First-principles data

When Ga2 S1 Te2 (Imm2) (biaxial ε∥ = +1.5%, (100) plane) is calculated with PBEsol, the average volume per atom is 29 A^3/atom. We ran PBEsol on LiS (Fm-3m) and found that its average volume per atom is 15 A^3/atom. When Ba2ZrGeO6 (P4/mmm) (P4/mmm order with 67% unlike pairs) is calculated with MACE-MPA-0 (machine-learned potential), the average volume per atom is 14 A^3/atom. When Al1 In4 N3 Sb2 (Imm2) is calculated with r²SCAN, the average volume per atom is 21 A^3/atom. When S1 Se4 Te1 Zn6 (C2/m) is calculated with r²SCAN, the average volume per atom is 19 A^3/atom. When In2AlSbAs2 (P-3m1) is calculated with r²SCAN, the average volume per atom is 23 A^3/atom. When TeI4 (I41/amd) is calculated with PET-MAD-S 1.6+D3(BJ) (machine-learned potential), the average volume per atom is 42 A^3/atom. When Al2 Cd1 O4 (P2_1/m) (biaxial ε∥ = +2%, (001) plane) is calculated with r²SCAN, the average volume per atom is 11 A^3/atom. We ran r²SCAN+SOC on Al1 Ca5 Cd4 (P4/mmm) and found that its average volume per atom is 27 A^3/atom. We ran PBEsol on MAX-phase Zr2InN (ε_[0001] = +0.5%, uniaxial) and found that its average volume per atom is 17 A^3/atom. When Rh5Zn4Al (P4/mmm) is calculated with r²SCAN, the average volume per atom is 13 A^3/atom. When Ta3C (Cmcm) is calculated with PET-OMat-S (machine-learned potential), the average volume per atom is 15 A^3/atom. When Nb2 Os3 Sn2 (R3m) is calculated with PBEsol, the average volume per atom is 17 A^3/atom. When Fe1 Pd2 Pt1 (P3m1) is calculated with PBEsol, the average volume per atom is 14 A^3/atom. When In5Al3P4Sb4 (R3m) (-0.8% biaxial strain in the (0001) plane) is calculated with HSEsol, the average volume per atom is 27 A^3/atom. We ran r²SCAN on Cu2 Ge1 S3 Te1 Zn1 (P1) (P = 2 GPa) and found that its average volume per atom is 20 A^3/atom. We ran MACE-MPA-0 (machine-learned potential) on ordered Hf0.25Zr0.75CoPdIn (P-43m) and found that its average volume per atom is 17 A^3/atom. When Ir1 Nb1 Si1 (Pnma) is calculated with PET-MAD-S 1.6 (machine-learned potential), the average volume per atom is 15 A^3/atom. In the lab, Ir1 Nb1 Si1 (Pnma) shows a volume of 14.76 Å³/atom (diffraction). When FeAu12In3 (P4/mmm) is calculated with r²SCAN, the average volume per atom is 18 A^3/atom. When ordered Ga0.8Al0.2P0.4As0.6 (Imm2) is calculated with PBEsol, the average volume per atom is 22 A^3/atom. When Bi3 Cu2 P1 Sn2 (C2) is calculated with PBEsol, the average volume per atom is 28 A^3/atom. When Ge1 Mo1 Se3 Te1 (Pm) is calculated with LDA, the average volume per atom is 23 A^3/atom. When In1 P1 Te1 Zn1 (R3m) is calculated with r²SCAN, the average volume per atom is 27 A^3/atom. When Cr6SnP (Pm-3) is calculated with vdW-DF-cx, the average volume per atom is 12 A^3/atom.